Computed values

With LDA, we obtain for ScAlN2 (R3m) a calculated band gap of 2.92 eV.

Calculations on Al3P2N (Imm2, orthorhombic) with HSE06@PBE yield a calculated band gap of 1.07 eV.

Calculations on NaN3 (R-3m) (started as R3m) with vdW-DF-C09 yield a calculated band gap of 3.74 eV.

With PBEsol, we obtain for GaAlN2 (R-3m, rhombohedral) a calculated band gap of 2.27 eV.

Calculations on RbLaO2 (R-3m, rhombohedral) (at 7.5 GPa) with LDA yield a calculated band gap of 2.85 eV.

Calculations on AuAgIn (F-43m) with PBE yield a calculated band gap of 0.00 eV.

Calculations on GaAl2P2As (I-4m2, tetragonal) with HSE06@PBE yield a calculated band gap of 2.21 eV.

In experiments on unstrained MgO (Fm-3m), the band gap is 7.8 eV. Calculations on MgO (Fm-3m) (-1% biaxial strain in the (111) plane) with GW (G0W0 from PBE) yield a calculated band gap of 7.34 eV.

Calculations on PbMg2N2 (P-3m1, trigonal) (with the lattice vectors of CaMg2N2) with LDA (remark: doubtful: the gap is so narrow that the bands may be crossed or inverted) yield a calculated band gap of 0.06 eV.

Calculations on ScInAlN3 (P3m1, trigonal) with HSE03 yield a calculated band gap of 2.66 eV.

As measured, MgSe (zinc blende, F-43m) has a band gap of 4.05 eV (300 K). Calculations on rock-salt MgSe (Fm-3m) with PBEsol yield a calculated band gap of 1.76 eV.

Calculations on Cs2AgSbCl6 double perovskite (at 2 GPa) with LDA yield a calculated band gap of 1.02 eV.

In experiments on LiInTe2 (I-42d), the band gap is 1.46 eV (chalcopyrite). Calculations on chalcopyrite LiInTe2 (I-42d) with LDA yield a calculated band gap of 1.50 eV.

With PBE, we obtain for BaAg2S2 (I4/mmm, tetragonal) a calculated band gap of 0.91 eV.

Measurements on CdTe (F-43m) at ambient pressure find a band gap of 1.5 eV (bulk). Calculations on cubic CdTe (at 2 GPa) with LDA yield a calculated band gap of 0.77 eV.

Measurements on BeS (F-43m) find a band gap of 5.5 eV. Calculations on zinc-blende BeS (F-43m, cubic) with LDA yield a calculated band gap of 2.84 eV.

Measurements on SrSe (Fm-3m) find an optical gap of 3.73 eV (NaCl type, 300 K, absorption edge). Calculations on B1 SrSe with HSE06@PBE yield a calculated band gap of 3.06 eV.

Measurements on unstrained GaSb (cubic, F-43m) find a band gap of 0.72 eV (300 K). Calculations on zinc-blende GaSb (F-43m, cubic) (-2.4% equibiaxial strain in (001)) with PW91 yield a calculated band gap of 0.17 eV.

Experimentally, Bi (R-3m) has a smallest direct gap of 0.01 eV (0 K, L-point gap of a semimetal, indirect band overlap). With r²SCAN, we obtain for rhombohedral Bi a calculated band gap of 0.00 eV.

Calculations on Ta2TiCN2 (P-6m2, hexagonal) with r²SCAN yield a calculated band gap of 0.00 eV.

With r²SCAN, we obtain for AlWCO (P3m1, trigonal) a calculated band gap of 0.00 eV.

Calculations on AgNO3 (R-3c, rhombohedral) with r²SCAN yield a calculated band gap of 1.94 eV.

Experiment gives InN (P63mc) a band gap of 0.7 eV (approximate). Calculations on wurtzite InN (P63mc) with r²SCAN (remark: doubtful: the gap is so narrow that the bands may be crossed or inverted) yield a calculated band gap of 0.12 eV.

When unstrained Nb (Im-3m) is measured, the band gap is 0 eV (a metal, no gap). Calculations on Nb (Im-3m, cubic) (+1.5% (001) biaxial strain, out-of-plane dimension fixed) with optB86b-vdW yield a calculated band gap of 0.00 eV.